compound & symmetry & case & lab value & method & average volume per atom [A^3/atom] \\
\hline
Bi3Se4Br & C2/m & - & - & PBEsol & 28.0 \\
Sb & Pm-3m & - & volume 31.55 Å³/atom (diffraction) & PBEsol & 28.7 \\
Fe2CoNi & P4/mmm & -1% biaxial strain in the (100) plane & - & PBEsol & 11.0 \\
Zintl phase sodium thallide & - & - & volume 26.19 Å³/atom (diffraction) & SevenNet-l3i5 (machine-learned potential) & 28.3 \\
SbAsTa2O8 & P1 & - & - & PET-OMat-S (machine-learned potential) & 13.7 \\
half-Heusler MnNiSb & F-43m & - & volume 17.35 Å³/atom (diffraction) & SevenNet-l3i5 (machine-learned potential) & 17.1 \\
La2PbTiO6 & R-3 & - & - & r²SCAN+rVV10 & 14.7 \\
GaAl2P3 & Imm2 & - & - & PET-OMAD-S (machine-learned potential) & 20.4 \\
LaNaOS & P4/nmm & - & - & PBEsol & 19.4 \\
Mo4STe7 & Cm & - & - & optB88-vdW & 26.2 \\
hcp nickel & - & - & Ni (Fm-3m): volume 10.94 Å³/atom (293 K, diffraction) & r²SCAN & 10.6 \\
Ba2TiRuO6 & P4/mmm & +1.5% biaxial strain in the (100) plane & - & PBE & 13.3 \\